Calculated properties

crystal  symmetry  case  method  remark  result  measured
ferroelectric TaLiO3  R3c, #161  gallium at the tantalum position (GaTa), x_Ga = 25%  SOGGA11-X  -  calculated maximum gap around the Fermi energy 3.223 eV; calculated ε(lowest unoccupied) − ε(highest occupied) 1.712 eV; total magnetization of the cell 2 μ_B; maximum site-projected spin moment 0.581 μ_B  undoped TaLiO3 (R3c): band gap 4.8 eV
orthorhombic Cu3Au13  Amm2, #38  neutral vacant copper site (VCu) (next to 10 Au and 2 Cu), supercell size: 32 atoms  vdW-DF3-opt2  -  density of electronic states g(E) within roughly 0.4 eV on either side of the Fermi level 0.287 states/eV per atom  -
Ba2P  Fd-3m  -  r2SCAN+D3(BJ)-ATM+SOC  -  heat of formation -1.02 eV atom⁻¹  -
trigonal GaIn2P2As  P-3m1, #164  neutral indium on the phosphorus site (InP), supercell size: 24 atoms  r²SCAN  -  density of electronic states g(E) within roughly 0.4 eV on either side of the Fermi level 0.344 states/eV per atom  -
orthorhombic Zn4Ag  Immm, #71  -  PET-OMat-S (machine-learned potential)  -  bulk elastic modulus 73 GPa  -
infinite-layer NiPrO2  -  -  GGA-PBEsol  -  cell parameter a 3.846 Å; c 3.199 Å; mass density 8.127 g/cm3; average distance from each atom to its closest neighbor 2.068 Å; mean nearest-neighbour (NN) distance of oxygen for a coordination number of 2 1.923 Å  a = 3.94, c = 3.284 Å (infinite-layer tetragonal, 300 K, powder XRD)
monoclinic TiZr3Pb4O12  Cm, #8  -  GGA-PBEsol  -  bulk elastic modulus 125 GPa  -
trigonal LaLi3As2(10-10)  P-3m1, #164  7.5 Å slab  GGA-PBEsol  -  surface energy 1.17 J/m²  -
orthorhombic FeMn3P2  Pmc2_1, #26  -  GGA-PBEsol  -  cell parameter a 3.564 Å; length of lattice vector b 6.461 Å; c 5.643 Å  -
PdPbF6  R-3m  Cr substituting for Pd, 1 in 4  r²SCAN  -  total magnetization of the cell 2 μ_B; maximum site-projected spin moment 1.777 μ_B  -
211 MAX phase AlTi2C  -  molybdenum at the titanium position (MoTi), sublattice concentration 1/16  revTPSS  doubtful: it includes the strain energy of another functional's geometry  ΔE_sub 0.64 eV  -
cubic In2Ti6N(111)  Fm-3m, #225  9.5 Å slab  r2SCAN+SOC  -  calculated electronic band gap 0.00 eV  -